| formula | symmetry | system | functional | static dielectric constant | observed |
|---|---|---|---|---|---|
| BP | F-43m | with the lattice vectors of BAs | DFT (PBEsol) | 9.5 | unstrained BP (F-43m): static permittivity = 11 |
| ThO2 | Fm-3m | - | PBEsol+D3(BJ)-ATM | 19.3 | static permittivity = 18.9 (298 K) |